Computed values

Q: What does RPBE give for the lead manganese mercury oxide Pb2MnHgO4 (space group P4/mmm) (at 2.5 GPa)?
A: The largest atomic spin magnetic moment is 2.493 Bohr magnetons.

Task: estimate the DFT-PBEsol result for an atomically thin sheet of manganese bismuth telluride MnBi2Te4 (under an in-plane biaxial strain of +0.8%).
Answer: largest atomic spin magnetic moment 4.060 Bohr magnetons, energy relative to the unstrained structure 0.648 meV atom⁻¹ and average in-plane stress σ_2D (+ tensile, − compressive) 0.753 N/m

Q: What does PBE+U give for the strontium gadolinium aluminum oxide SrGdAl3O7 (space group Cmm2)?
A: The largest atomic spin magnetic moment is 6.840 Bohr magnetons.

Task: estimate the DFT-PBE result for the strontium zinc iridium oxide Sr3ZnIrO6 (space group R-3c).
Answer: largest atomic spin magnetic moment 0.548 Bohr magnetons
As measured, it has an ordered moment of 0.87 μB (rhombohedral A3BB'O6 chain structure, for Ir, 1.5 K, neutron powder diffraction refinement).

Task: estimate the DFT-r2SCAN result for Cs4CaCo3F12 (space group P1).
Answer: largest atomic spin magnetic moment 2.760 Bohr magnetons

Q: What does PBE+U give for the calcium nickel oxide Ca2Ni3O5 (space group Immm)?
A: The largest atomic spin magnetic moment is 1.750 Bohr magnetons.

Task: estimate the DFT-r2SCAN result for the magnesium copper chromium fluoride MgCu2CrF7 (space group Imma).
Answer: largest atomic spin magnetic moment 2.920 Bohr magnetons

Q: What does DFT-r2SCAN give for α-BiFeO3 (+1% uniaxial strain parallel to [0001]) (remark: not the ground state)?
A: The largest atomic spin magnetic moment is 4.127 Bohr magnetons, the energy relative to the unstrained structure is 0.377 meV atom⁻¹ and the applied uniaxial stress (σ > 0 for tension) is 1.239 GPa.
As measured, unstrained BiFeO3 (perovskite, R3c) has an ordered moment of 3.7 μB (for Fe, neutron diffraction).